First-principles data

Within MS2, CuNb3O8 in P21/c is found to have a formation energy of -2.38 eV/atom.
tetragonal TlSe was studied in PET-MAD (a learned potential that was trained on r2SCAN), at its own relaxed structure and not DFT's, where its formation energy equals -0.40 eV/atom. In the lab, it shows a formation enthalpy of -14.57 kcal/mol (298 K).
zinc-blende AlP in F-43m was studied in HSE06, where its formation energy equals -0.74 eV/atom. In experiments on it, the formation enthalpy is -166.5 kJ/mol, or -0.8628 eV/atom (single crystal, 298 K).
Within vdW-DF3-opt2, zinc-blende HgTe is found to have a formation energy of -0.08 eV/atom. Measurements on it find a formation enthalpy of -0.165 eV/atom (298 K).
CsCuZrS3 in Cmcm was studied in revPBE, where its formation energy equals -1.23 eV/atom.
Within LDA, InSb₂Se₄Br in C2/m, No. 12 is found to have a formation energy of -0.41 eV/atom.
zircon-type HoVO₄ was studied in LAK, where its formation energy equals -3.33 eV/atom.
B1 LaS was studied in RPBE, where its formation energy equals -2.08 eV/atom. Measurements on it find a formation enthalpy of -472 kJ/mol (298 K, solution calorimetry).
CuAl2-type FeGe₂ was studied in r2SCAN, where its formation energy equals 0.10 eV/atom.
HgSO₄ in Pmn2₁, No. 31 was studied in HSEsol, where its formation energy equals -1.16 eV/atom. In the lab, HgSO4 (Pmn21) shows a formation enthalpy of -707.5 kJ/mol (298 K).
Cr₃B₄ in Immm, No. 71 was studied in PBE, where its formation energy equals -0.46 eV/atom. As measured, it has a formation enthalpy of -281.2 kJ/mol (orthorhombic, 298 K).
CaTa₄O₁₁ in P6₃22, No. 182 was studied in vdW-DF-cx, where its formation energy equals -3.05 eV/atom.
Within HSEsol, EuCdGeSe₄ in Ama2, No. 40 is found to have a formation energy of -1.02 eV/atom.
Within rev-vdW-DF2, Ag5IO6 in R-3c is found to have a formation energy of -0.24 eV/atom.
Fe₂B₂O₅ in P1̄, No. 2 was studied in r2SCAN, where its formation energy equals -2.00 eV/atom.
Within PBE+D3, chalcostibite CuSbS2 in Pnma is found to have a formation energy of -0.28 eV/atom. As measured, CuSbS2 (Pnma) has a formation enthalpy of -127 kJ/mol (at 298 K, by electromotive force measurements).
L12 ScPt3 in Pm-3m was studied in BLYP, where its formation energy equals -1.09 eV/atom. Experimentally, it has a formation enthalpy of -380 kJ/mol.
wurtzite GaN was studied in r2SCAN, where its formation energy equals -0.63 eV/atom. As measured, it has a formation enthalpy of -0.817 eV/atom (standard heat of formation extracted from N2 equilibrium pressure curve, equilibrium N2 pressure).
Within HSEsol, zinc-blende AgI is found to have a formation energy of -0.36 eV/atom. As measured, it has a formation enthalpy of -14.91 kcal/mol (zinc blende (γ)).
Within PBEsol, FeAl in Pm-3m is found to have a formation energy of -0.33 eV/atom. In experiments on FeAl (Pm-3m), the formation enthalpy is -51.1 kJ/mol (298 K).
SrCd₂Sb₂ in P3̄m1, No. 164 was studied in r2SCAN, where its formation energy equals -0.65 eV/atom.
Al2SiO4(OH)2 in Pnma was studied in RPBE, where its formation energy equals -2.19 eV/atom.
Within PBE, SnF4 in I4/mmm is found to have a formation energy of -2.35 eV/atom. Experimentally, it has a formation enthalpy of -1188 kJ/mol (298.15 K).
brunogeierite (Fe₂GeO₄) was studied in vdW-DF-cx, where its formation energy equals -1.34 eV/atom.